Computed values

| crystal | space group | case | method | remark | result | experiment |
|---|---|---|---|---|---|---|
| HfTiO<sub>4</sub> (hafnium titanate) | No. 166 | - | PBEsol | - | lattice constant a 3.491 Å; lattice constant c 16.79 Å; density 8.162 g/cm³; mean distance to the nearest neighbour 2.088 Å; shortest distance from Hf to its first shell of neighbours 2.150 Å; longest distance from Hf to its first shell of neighbours 2.167 Å | HfTiO4 (Pbcn): density 7.21 g/cm³ |
| SnAgSc | No. 189 | - | optB86b-vdW | - | computed band gap 0.00 eV | - |
| Al<sub>2</sub>InScO<sub>6</sub> | No. 146 | biaxially strained by +2% in the (11-20) plane | TPSS | - | computed smallest direct gap 3.628 eV | - |
| cubic indium monophosphide | No. 216 | - | PET-MAD-S 1.6 (machine-learned potential) | - | formation energy -0.37 eV per atom | formation enthalpy -22 kcal/mol |
| Al<sub>3</sub>PAsSb | No. 8 | (001) biaxial strain, ε<sub>∥</sub> = +4.5%, ε<sub>⊥</sub> = 0 | PBE | - | computed band gap 1.09 eV | - |
| Ga<sub>2</sub>InSb<sub>3</sub> | No. 119 | - | PBEsol | doubtful | shear modulus (Hill average) 24.54 GPa; Young's modulus (Hill average) 62.97 GPa; elastic constant C11 82.32 GPa; elastic constant C12 26.02 GPa; elastic constant C13 36.11 GPa; elastic constant C33 73.89 GPa | - |
| B1 cadmium(II) telluride | - | under uniaxial strain of -1.5% in the [110] direction | r2SCAN | - | density of states within about 0.2 eV of the Fermi level 0.336 states/eV per atom; mean Fermi velocity 5.115 10⁵ m/s; energy relative to the unstrained cell 1.085 meV/atom; uniaxial stress, positive in tension -0.814 GPa | - |
| zinc-blende ZnSe | No. 216 | - | PBE | - | volume 23.6 Å³ per atom | volume 22.76 Å³/atom (diffraction) |
| CuGaS<sub>2</sub> (copper thiogallate) | No. 25 | - | r2SCAN | - | density 4.415 g/cm³; mean distance to the nearest neighbour 2.288 Å | CuGaS2 (gallite, I-42d): density 4.4 g/cm³ (calculated from lattice constants, X-ray cell) |
| SrGeTeS<sub>6</sub> | No. 149 | - | r2SCAN | - | volume 24.9 Å³ per atom | - |
| CrSr<sub>2</sub>N<sub>3</sub> | No. 2 | at p = 12 GPa | HSEsol | - | computed band gap 1.78 eV | - |
| FeCoPtNi | Pmmm | - | PET-OMat-S (machine-learned potential) | - | bulk modulus 178 GPa | - |
| AlGa<sub>7</sub>Sb<sub>2</sub>As<sub>6</sub> | No. 146 | - | PET-OMAD-S (machine-learned potential) | without LO-TO splitting | highest zone-center phonon 311 cm⁻¹ | - |
| Al<sub>7</sub>Co | No. 10 | - | r2SCAN | - | density of states within about 0.2 eV of the Fermi level 0.434 states/eV per atom | - |
| SnAg<sub>2</sub>Au<sub>2</sub>Sb | No. 25 | - | r2SCAN | - | computed band gap 0.00 eV | - |
| ScGe<sub>2</sub>SbTe<sub>5</sub> | No. 156 | under uniaxial strain of -0.5% in the [11-20] direction | PBE0 | - | computed smallest direct gap 1.255 eV | - |
| Rb<sub>6</sub>ClBr<sub>5</sub> | No. 12 | biaxially strained by +1% in the (100) plane | MACE-MPA-0 (machine-learned potential) | - | volume 36.5 Å³ per atom | - |
| Fe2MnPtB4 | Pm | - | MACE-MPA-0 (machine-learned potential) | - | bulk modulus 252 GPa | - |
| Os<sub>2</sub>B<sub>3</sub>C | No. 31 | at p = 4 GPa | PBE | - | computed band gap 0.00 eV | - |
| GeSnO<sub>4</sub> | No. 65 | - | PBE | without LO-TO splitting | highest zone-center phonon 744 cm⁻¹ | - |
| Hg<sub>6</sub>S<sub>2</sub>Se<sub>3</sub>Te | No. 156 | - | LDA | - | elastic constant C44 12.27 GPa; Poisson's ratio (Hill average) 0.383; longitudinal speed of sound in a polycrystal 3.057 km/s; transverse speed of sound in a polycrystal 1.330 km/s; elastic Debye temperature 148.0 K | - |
| SnTaSe<sub>4</sub> | No. 10 | - | rSCAN | doubtful: it includes the strain energy of another functional's geometry | formation energy -0.64 eV per atom | - |
| WC-type niobium(III) nitride | - | - | AM05 | - | density of states within about 0.2 eV of the Fermi level 0.119 states/eV per atom; energy relative to the wurtzite structure -456.9 meV/atom | - |
| Ga<sub>2</sub>BeP<sub>2</sub>S | No. 187 | - | PBE | - | formation energy -0.02 eV per atom | - |
| Au<sub>5</sub>Co<sub>3</sub> | No. 99 | - | PET-OMat-S (machine-learned potential) | - | formation energy 0.13 eV per atom | - |
| SiGe | No. 53 | (001) biaxial strain, ε<sub>∥</sub> = -3%, ε<sub>⊥</sub> = 0 | PBEsol | doubtful: the gap is so narrow that the bands may be crossed or inverted | computed band gap 0.10 eV | Si0.5Ge0.5 (alloy, amorphous): optical gap 1.43 eV (film, hydrogenated a-Si,Ge:H, about 50 at.% Ge, magnetron sputtered, Tauc plot) |
| RuMoV<sub>2</sub> | No. 225 | - | SCAN | - | volume 13.7 Å³ per atom | - |
| GaBAsP | No. 160 | - | GW (G0W0@PBE) | - | computed band gap 1.37 eV | - |
| TiZrSi<sub>2</sub> | No. 31 | under uniaxial strain of -4.5% in the [010] direction | r2SCAN | - | energy relative to the unstrained cell 20.37 meV/atom; uniaxial stress, positive in tension -8.730 GPa | - |
| ZrHfN<sub>2</sub> | No. 166 | biaxially strained by -2.25% in the (0001) plane | PW91 | - | computed band gap 0.00 eV | - |
| c-boron monophosphide | - | biaxially strained by +1.5% in the (001) plane | GFN1-xTB (tight binding) | - | energy relative to the unstrained cell 5.562 meV/atom; mean in-plane stress, positive in tension 4.858 GPa | - |
| ZrHfSi<sub>2</sub>O<sub>8</sub> | No. 47 | at the lattice parameters of HfZrGe<sub>2</sub>O<sub>8</sub> | PBE | without LO-TO splitting | highest zone-center phonon 834 cm⁻¹ | unstrained ZrHfSi2O8 (alloy, I41/amd): highest zone-centre phonon 1014 cm⁻¹ (Raman spectroscopy) |